LiTaFeSn [F-43m]
functional: r2SCAN meta-GGA
volume: 14.2 Å³ per atom

orthorhombic WMoSn2O8 [Imm2, no. 44], superlattice with a 1 + 1 repeat
functional: DFT (PBEsol)
remark: doubtful
volume: 12.0 Å³ per atom

Sc3TiPt2 [P4/mmm]
functional: MACE-MPA-0 (machine-learned potential)
volume: 18.5 Å³ per atom

TiSiO4 [I41md]
functional: r2SCAN meta-GGA
volume: 9.1 Å³ per atom

trigonal MoCrCN [P-3m1, no. 164]
functional: PET-OMat-S (machine-learned potential)
volume: 9.2 Å³ per atom

tetragonal scheelite VBiO4
functional: r2SCAN meta-GGA
volume: 12.7 Å³ per atom
observed: VBiO4 (Pbcn): volume 13.51 Å³/atom (diffraction)

trigonal Ti3Zr3CN2 [P-31m, no. 162], superlattice with a 2 + 2 repeat
functional: DFT (PBEsol)
volume: 14.3 Å³ per atom

CuPt-type GaInAs2
functional: DFT (PBEsol)
volume: 25.5 Å³ per atom